DFT results

compound & symmetry & case & functional & remark & result & measured \\
\hline
NiAlCl6 & C2/m, monoclinic & biaxial ε∥ = +1.5%, (100) plane & LDA & - & density of states within about 0.4 eV of the Fermi level 0.381 states/eV per atom; spin polarisation near the Fermi level 57.49 %; largest spin moment on one atom 0.624 μB & - \\
Hf3VS2Se6 & P3m1, trigonal & - & rev-vdW-DF2 & - & volume 22.9 Å³/atom & - \\
In2AlP2As & Cm, monoclinic & - & r²SCAN & - & theoretical band gap 1.39 eV & - \\
CoTi2Te4 & C2/m, monoclinic & - & N12 & - & volume 20.6 Å³/atom & - \\
MoRu6Co & Cmm2, orthorhombic & +0.8% [010] uniaxial strain & MACE-MPA-0 (machine-learned potential) & - & volume 13.8 Å³/atom & - \\
Na2Nb2Se3Te & P3m1 & - & r²SCAN & - & hole mass (harmonic mean over directions) 0.742 m_e; shear modulus (Hill average) 41.11 GPa; Young's modulus (Hill average) 101.4 GPa; elastic constant C11 129.7 GPa; elastic constant C12 37.64 GPa & - \\
HfAu4Zn & C2/m, monoclinic & - & GAM & - & formation energy -0.19 eV/atom & - \\
MnWP2 & P63/mmc & - & PBEsol & doubtful & spin polarisation near the Fermi level -10.70 % & - \\
ordered Ga0.875Al0.125Se0.625S0.375 & P3m1, trigonal & biaxial ε∥ = +2.25%, (0001) plane & PET-MAD-S 1.6+D3(BJ) (machine-learned potential) & - & energy relative to the unstrained cell 9.140 meV/atom; mean in-plane stress, positive in tension 2.668 GPa & - \\
NaAlSiSe4 & I-4, tetragonal & - & HSE06 & - & theoretical smallest direct gap 4.065 eV & - \\
Co2Ag2Sn3 & Amm2 & - & PBEsol & - & density 8.885 g/cm³; mean distance to the nearest neighbour 2.676 Å; lattice constant a 3.921 Å; lattice constant b 3.929 Å; lattice constant c 16.73 Å; mean distance from the Co site to its 10 nearest neighbours 2.689 Å & - \\
ZrGeO4 & Cmmm & - & rigid-ion Morse (force field) & - & volume 11.1 Å³/atom & ZrGeO4 (I41/a): volume = 10.41 Å³/atom (diffraction) \\